formula, symmetry, case, theory, remark, result, experiment
GaHf2, "I4/mcm, #140", -, PET-OMat-S (machine-learned potential), -, formation energy per atom -0.4 eV/atom, -
O6PbSrTiZr, "I-4, #82", "(1 0 0)-oriented surface, slab thickness = 8.6 Å", DFT-PBE, -, average distance from each atom to its closest neighbor 2.061 Å; slab thickness d between the centres of the outermost atoms 7.783 Å; shortest interatomic distance 1.762 Å, -
CdGeSrTe4, -, "slab model of the (100) surface, ~13 Å thick, indexed on the ordered crystal's axes, outermost Te replaced by Se", DFT (LDA), -, electron affinity χ 4.9 eV, -
Cd3MgO8Zn4, "P3m1, #156", "neutral Zn-site vacancy (site 1 of 2), 32 atoms per supercell", DFT-PBEsol, "doubtful: the moment doesn't fit the electron count, so bands are partly filled on this k-mesh", total spin moment per cell 1.81 Bohr magnetons; largest local magnetic moment (spin contribution) 0.312 Bohr magnetons, -
S-Al2CuMg, -, "neutral Al self-interstitial, 32-site supercell, all Δμ = 0 relative to the elemental phases", DFT-PBEsol, -, E_f 2.0 eV, -
NaCl-type SeSn, -, "(0 0 1)-oriented surface, slab thickness = 12.1 Å", DFT-PBE, -, electron affinity χ 3.6 eV, "SeSn (orthorhombic (GeS-type, Pnma)): electron affinity = 4.03 eV ((100) face, photoemission plus optical absorption)"
beta-NaFeO2-type GeN2Zn, -, "(1 0 0)-oriented surface, slab thickness = 5.4 Å", DFT-PBEsol, -, average distance from each atom to its closest neighbor 1.815 Å; slab thickness d between the centres of the outermost atoms 3.896 Å; shortest interatomic distance 1.780 Å, -
Ag4CsI6Rb, "Amm2, #38", "Te atom occupying an I lattice site (site 4 of 4), with 16.7% tellurium", DFT-PBEsol, -, cell parameter a 5.877 Å; b-axis length 10.53 Å; lattice constant c 14.54 Å; average bond length at the dopant site (2 nearest neighbors) 2.651 Å; volumetric strain based on volume per atom -1.006 %, -
CaF2-type NiSi2, -, "neutral Ni antisite on the Si site, supercell of 24 atoms, under nickel-rich conditions", WC, doubtful: it includes the strain energy of another functional's geometry, E_f -0.9 eV, -
Al5Cu3, "Pm, #6", "Ag atom occupying a Cu lattice site (next to 9 Al and 3 Cu), with 8.33% silver", DFT-PBE, -, cell parameter a 4.636 Å; b-axis length 2.799 Å; lattice constant c 9.189 Å; average bond length at the dopant site (12 nearest neighbors) 2.791 Å; volumetric strain based on volume per atom 1.481 %, -
LaCuAl3, I4mm, "(100) surface, 6.5 Å film", PET-OMat-S (machine-learned potential), -, surface energy per unit area 1.2 J m-2, -
Mg3ZnO4, Cmmm, -, MACE-MPA-0 (machine-learned potential), -, cell volume per atom 10 Å3/atom, -
In3N4Tl, "P3m1, #156", "Hg atom occupying an In lattice site (site 2 of 3), 1-in-12 replacement", DFT-PBEsol, -, computed highest occupied to lowest unoccupied eigenvalue gap 0.000 eV, -
AlAs2Ga2Sb, "Pmn21, #31", "(1 0 0)-oriented surface, slab thickness = 6.2 Å", DFT-PBEsol, -, ionisation energy 5.0 eV, -
Ge2SiSn, "P3m1, #156", "neutral Ge-site vacancy (next to 3 Ge and 1 Sn), 36 atoms per supercell", DFT (LDA), -, electronic DOS in a window of about ±0.4 eV centered on the Fermi energy 0.179 states/eV per atom, -
rhombohedral GeTe, -, "(11-20)-oriented surface, slab thickness = 4.2 Å", HSE06@PBE, -, ionisation energy 4.9 eV, -